Within GAM, MoPt2 in I4/mmm is found to have a V/N of 15.7 A^3/atom. When MoPt2 (Immm) is measured, the volume is 14.77 Å³/atom (diffraction).
Within vdW-DF-cx, GaPSSe3 in P1, no. 1 is found to have a V/N of 25.0 A^3/atom.